Calculated properties

Ni₄PdCo₂Mn (space group #115) by SevenNet-l3i5 (machine-learned potential) (remark: without LO-TO splitting) -> highest phonon wavenumber at q = 0 (without LO–TO splitting) 269 cm-1
CuGa2SbS2 (space group I-4m2) by PET-MAD-S 1.6 (machine-learned potential) (remark: without LO-TO splitting) -> highest phonon wavenumber at q = 0 (without LO–TO splitting) 316 cm-1
rhombohedral CdUO₄ by PBEsol+D3(BJ) (remark: without LO-TO splitting) -> highest phonon wavenumber at q = 0 (without LO–TO splitting) 652 cm-1
AlNi₄W (space group #216) by HSE (remark: doubtful; without LO-TO splitting) -> highest phonon wavenumber at q = 0 (without LO–TO splitting) 439 cm-1
MnFe₇ (space group #47) by PET-OMat-S (machine-learned potential) (remark: without LO-TO splitting) -> highest phonon wavenumber at q = 0 (without LO–TO splitting) 315 cm-1
ZnCu₂CdSc₄ (space group #166) by GGA-PBEsol (remark: without LO-TO splitting) -> highest phonon wavenumber at q = 0 (without LO–TO splitting) 221 cm-1
lithium metaarsenite (space group #11) by rev-vdW-DF2 (remark: without LO-TO splitting) -> highest phonon wavenumber at q = 0 (without LO–TO splitting) 839 cm-1
cubic CABB, pressurized to 3 GPa by GGA-PBEsol (remark: without LO-TO splitting) -> highest phonon wavenumber at q = 0 (without LO–TO splitting) 206 cm-1; vs measured: Cs2AgBiBr6 (Fm-3m): highest zone-centre phonon 177 cm⁻¹ (by Raman spectroscopy, on a single crystal)
Zr₂Sr₂N₅ (space group #123) by LDA (remark: without LO-TO splitting) -> highest phonon wavenumber at q = 0 (without LO–TO splitting) 793 cm-1
Ni₃PdTi₂HfAs₄ (space group #6) by GGA-PBEsol (remark: without LO-TO splitting) -> highest phonon wavenumber at q = 0 (without LO–TO splitting) 314 cm-1
FeCaSrRaS₆ (space group #216) by GGA-PBEsol (remark: without LO-TO splitting) -> highest phonon wavenumber at q = 0 (without LO–TO splitting) 393 cm-1
Ca2ZnO3 (space group P-3m1) by rigid-ion Morse (force field) (remark: without LO-TO splitting) -> highest phonon wavenumber at q = 0 (without LO–TO splitting) 634 cm-1
Na₂KP (space group #59) by PET-OMat-S (machine-learned potential) (remark: without LO-TO splitting) -> highest phonon wavenumber at q = 0 (without LO–TO splitting) 221 cm-1
Ru₄Ir₃ (space group #44) by SevenNet-0 (machine-learned potential) (remark: without LO-TO splitting) -> highest phonon wavenumber at q = 0 (without LO–TO splitting) 191 cm-1
Ni₂CeMgP₂ (space group #164) by GGA-PBEsol (remark: without LO-TO splitting) -> highest phonon wavenumber at q = 0 (without LO–TO splitting) 347 cm-1
HgEu₂SeTe₂ (space group #139) by SevenNet-l3i5 (machine-learned potential) (remark: without LO-TO splitting) -> highest phonon wavenumber at q = 0 (without LO–TO splitting) 158 cm-1
WNi3 (space group P63/mmc) by GGA-PBEsol (remark: without LO-TO splitting) -> highest phonon wavenumber at q = 0 (without LO–TO splitting) 272 cm-1
Co₄Zr₃Ge₄ (space group #71) by PET-OMat-S (machine-learned potential) (remark: without LO-TO splitting) -> highest phonon wavenumber at q = 0 (without LO–TO splitting) 294 cm-1
NiUSb₂ (space group #129) by PET-OMat-S (machine-learned potential) (remark: not the ground state; without LO-TO splitting) -> highest phonon wavenumber at q = 0 (without LO–TO splitting) 194 cm-1
WAg (space group Pm-3m), at 3 GPa by GGA-PBEsol (remark: without LO-TO splitting) -> highest phonon wavenumber at q = 0 (without LO–TO splitting) 164 cm-1
C₆H₃F₅O₃Se (space group #2), pressurized to 0.5 GPa by HSE06+D3(BJ) (remark: without LO-TO splitting) -> highest phonon wavenumber at q = 0 (without LO–TO splitting) 3443 cm-1
RbCaLuF6 (space group P-6) by GGA-PBEsol (remark: without LO-TO splitting) -> highest phonon wavenumber at q = 0 (without LO–TO splitting) 421 cm-1
Ga₂HgCoSr (space group #123) by MACE-MPA-0 (machine-learned potential) (remark: without LO-TO splitting) -> highest phonon wavenumber at q = 0 (without LO–TO splitting) 296 cm-1
C₄H₃Cl₂NS (space group #14), pressurized to 1.5 GPa by HSE06+D3(BJ) (remark: without LO-TO splitting) -> highest phonon wavenumber at q = 0 (without LO–TO splitting) 3274 cm-1